Calculated properties

Formula; Symmetry; Case; experiment; Functional; Result
SrYAgSe3; Cmcm; -; -; DFT-HSE06; theoretical bandgap 2.22 eV
body-centered cubic vanadium metal; -; -; volume = 13.83 Å³/atom (diffraction); DFT (LDA); V/N 12.5 Å^3/atom
Sr₂Al₂O₅; C2/m, monoclinic; -; -; DFT-PBEsol; theoretical bandgap 3.97 eV
cubic titanium disulphide; -; -; TiS2 (C6, P-3m1): optical gap = 0.7 eV (298 K, Ti1+xS2, x near 0); GFN1-xTB (tight binding); theoretical bandgap 0.27 eV
Sc₃RuPt₂; P4/mmm, tetragonal; -; -; vdW-DF2; density of states N(E) averaged over approximately EF ± 0.2 eV 0.550 states/eV per atom
TaSe2; R-3m; -0.75% uniaxial strain along [11-20]; -; N12; "density of states N(E) averaged over approximately EF ± 0.2 eV 0.548 states/eV per atom; ⟨vF⟩ 4.918 10⁵ m/s"
Sc₅GaN₆; P2/m, monoclinic; -; -; DFT-PBEsol; V/N 10.9 Å^3/atom
Sc3Tl2InS6; C2/m; -; -; r2SCAN+rVV10; hole conductivity effective mass (directional harmonic mean) 0.310 m₀